{"formula": "ordered Ge0.625Si0.375", "sg": "P3m1, trigonal", "xc": "PBE", "V/N [Å^3/atom]": 22.4}
{"formula": "ordered Bi2S1.5Te1.5", "case": "freestanding sheet, +2% in-plane uniaxial strain perpendicular to the shortest lattice vector", "xc": "LDA", "mh* (harmonic average over directions) [m_e]": 0.659}
{"formula": "ordered AlP0.5Sb0.5", "sg": "R3m, rhombohedral", "case": "biaxially strained by -0.5% in the (10-10) plane", "xc": "PET-OMAD-S (machine-learned potential)", "V/N [Å^3/atom]": 24.3}
{"formula": "SrMg3", "sg": "P6_3/mmc, hexagonal", "case": "biaxially strained by +2.25% in the (0001) plane", "xc": "r2SCAN", "V/N [Å^3/atom]": 31.1}
{"formula": "Fe4Co5Pt", "sg": "Cmmm, orthorhombic", "case": "-1% [001] uniaxial strain", "xc": "LDA", "density of states N(E) averaged over approximately EF ± 0.2 eV [states/eV per atom]": 1.057, "spin polarisation in the vicinity of the Fermi level [%]": -62.32, "largest atomic spin magnetic moment [Bohr magnetons]": 2.611}
{"formula": "ordered Sn0.25Si0.25Ge0.5", "sg": "Cm, monoclinic", "xc": "r2SCAN", "lattice constant a [angstrom]": 15.31, "lattice parameter b [angstrom]": 4.100, "lattice parameter c [angstrom]": 9.853, "density ρ [g/cm3]": 4.893, "mean nearest-neighbor separation [angstrom]": 2.464, "cell angle beta (conventional cell) [degrees]": 105.9}
{"formula": "ScN", "sg": "P6_3mc, hexagonal", "case": "keeping the InN lattice", "experiment": "ScN (Fm-3m): highest zone-centre phonon = 340.7 cm⁻¹ (film, spectroscopic ellipsometry)", "xc": "PET-OMAD-S+D3(BJ) (machine-learned potential)", "remark": "without LO-TO splitting", "highest-frequency Γ mode without LO–TO splitting [cm^-1]": 517}
{"formula": "fcc Co", "experiment": "Young's modulus = 199.7 GPa (β (fcc), 298 K), C11 = 225 GPa (298 K); Co (P63/mmc): shear modulus = 76.532 GPa", "xc": "vdW-DF", "density of states at the Fermi energy [states/eV per atom]": 1.287, "⟨vF⟩ [10⁵ m/s]": 3.608, "spin polarisation in the vicinity of the Fermi level [%]": -75.57, "G_Hill [GPa]": 79.99, "Young's modulus E in the Hill approximation [GPa]": 209.0, "elastic modulus C11 [GPa]": 237.6}
{"formula": "ordered Sn0.5Si1.5GeC", "sg": "Cm, monoclinic", "xc": "MS2", "V/N [Å^3/atom]": 15.9}
{"formula": "rutile-type MgH2", "case": "at a pressure of 4 GPa", "experiment": "MgH2 (P42/mnm) at ambient pressure: volume = 10.27 Å³/atom (diffraction)", "xc": "vdW-DF-C09", "V/N [Å^3/atom]": 9.5}
{"formula": "rhombohedral Al4C3", "sg": "R-3m", "case": "-1.2% uniaxial strain along [1-100]", "xc": "revPBE+D3(BJ)", "mh* (harmonic average over directions) [m_e]": 0.737}
{"formula": "t-HfO2", "experiment": "HfO2 (monoclinic, P21/c): band gap = 5.7 eV", "xc": "PBEsol+SOC", "computed band gap [eV]": 4.57}
{"formula": "HfTa5C6", "sg": "C2/m", "xc": "SevenNet-0 (machine-learned potential)", "compression modulus [GPa]": 307}
{"formula": "Pd2PtCo3O6", "sg": "C2/m", "case": "+0.75% biaxial strain in the (010) plane", "xc": "PBEsol", "computed band gap [eV]": 0.00}
{"formula": "CsSrCl3", "sg": "P1, triclinic", "xc": "PBE", "remark": "doubtful", "mh* (harmonic average over directions) [m_e]": 2.240}
{"formula": "β-Si3N4", "case": "P63/m before relaxation", "experiment": "formation enthalpy = -828 kJ/mol, or -1.226 eV/atom (powder, 298.15 K, fluorine combustion calorimetry)", "xc": "LDA", "remark": "doubtful: it includes the strain energy of another functional's geometry", "heat of formation [eV per atom]": -1.40}